DFT results

Formula, Space group, Case, Theory, Result, measured
Al3GaPAs3, Cm, -, r²SCANh, calculated smallest direct gap 2.530 eV, -
Al2InP2Sb, P3m1, +3.6% biaxial strain in the (0001) plane, DFT-HSE06, calculated smallest direct gap 0.317 eV, -
Zn4S3Se, P-4m2, -, DD-RSH-CAM, calculated smallest direct gap 3.685 eV, -
SnCeO4, P4/mmm, -1.5% biaxial strain in the (001) plane, DFT-PBEsol, calculated smallest direct gap 1.205 eV, -
Al3AsSb2, Imm2, -, DFT-HSE06, calculated smallest direct gap 1.797 eV, -
Mg3CdTe4, P-4m2, -, PBE0-1/3, calculated smallest direct gap 3.915 eV, "Mg3CdTe4 (alloy, F-43m): band gap 2.8 eV (film)"
Bi3Sr6IBr2, C2/m, +3% biaxial strain in the (001) plane, DFT-HSE06, "calculated smallest direct gap 1.364 eV; energy relative to the unstrained cell 9.869 meV/atom; mean in-plane stress, positive in tension 1.292 GPa", -
SnCl2, C2/m, -, DFT-HSE06, calculated smallest direct gap 3.208 eV, "SnCl2 (Pnma): band gap 3.9 eV (300 K, diffuse reflectance)"
Ga4P2AsSb, P-42m, -, MS2, calculated smallest direct gap 0.655 eV, -
Ca3S2Se, P-3m1, "-3.6% biaxial strain in the (10-10) plane, other dimensions held", r²SCAN+D4, calculated smallest direct gap 3.107 eV, -
Ga2SeTe2, Imm2, +3% biaxial strain in the (001) plane, HLE17, calculated smallest direct gap 1.250 eV, "unstrained Ga2SeTe2 (defect zincblende, vacancies without long-range order, F-43m): band gap 1.27 eV (optical transmission and reflectance)"
HgZn2Se3, Imm2, -, DFT-HSE06, calculated smallest direct gap 1.362 eV, -
LiSr2NaCl6, R3, -, TPSS, calculated smallest direct gap 5.855 eV, -
Ga4TeSeS2, Cm, -, vdW-DF-C09, calculated smallest direct gap 0.765 eV, -
Al3PSb2, P3m1, -, DFT-HSE06, calculated smallest direct gap 0.685 eV, -
ordered K0.4Li0.6I, C2/m, +5.4% shear strain between [001] and [010], DD-RSH-CAM+SOC, calculated smallest direct gap 5.801 eV, -
CdPbSSe, P6_3mc, -, HISS, calculated smallest direct gap 2.126 eV; hole mass (harmonic mean over directions) 0.753 m_e, -
CdYNS, R-3m, on the lattice of YZnNS, HSE06+D3(BJ), calculated smallest direct gap 1.284 eV, -
SnO, Pmn2_1, +2% biaxial strain in the (001) plane, DFT-HSE06, calculated smallest direct gap 3.010 eV, unstrained SnO (P4/nmm): smallest direct gap 2.27 eV
InCuGeS4, I-4, -, DFT (LDA), calculated smallest direct gap 1.192 eV, -
cubic ZnTe, -, +4.5% shear strain between [110] and [001], DFT-HSE06, calculated smallest direct gap 2.060 eV, unstrained ZnTe (F-43m): band gap 2.26 eV
monoclinic HfO2, P21/c, +1.5% shear strain between [100] and [010], HISS+SOC, calculated smallest direct gap 6.598 eV, "unstrained HfO2 (monoclinic, P21/c): smallest direct gap 5.61 eV (powder, 300 K, diffuse reflectance)"
ZrKF5, Immm, -, HSEsol, calculated smallest direct gap 8.237 eV, -
RuNbSb half-Heusler, -, -, OFR2, calculated smallest direct gap 1.587 eV, -
Al3InP3As, Pmm2, -0.75% biaxial strain in the (001) plane, DFT-HSE06, calculated smallest direct gap 2.244 eV, -
Al4GaAs4Sb, Imm2, on the lattice of InAl4As4Sb, evGW0@r²SCAN, calculated smallest direct gap 1.914 eV, -
Pb2BaN2, P-3m1, on the lattice of BaCd2N2, HISS+SOC, calculated smallest direct gap 0.851 eV, -
Cs2TeO4, I4/mmm, on the lattice of Rb2TeO4, SCAN+rVV10, calculated smallest direct gap 2.480 eV, -
GaAlIn2B2N6, P1, at 1.5 GPa, HISS+SOC, calculated smallest direct gap 3.979 eV, -
Ga4BP5, I-4m2, -, CAM-B3LYP, calculated smallest direct gap 4.164 eV, -
MgTe, R3m, -, mBJ, calculated smallest direct gap 3.513 eV, MgTe (F-43m): band gap 3.5 eV (quoted in the Experimental column of Table 1)
B2BrI5, Pm, at 6 GPa, rVV10, calculated smallest direct gap 1.820 eV, -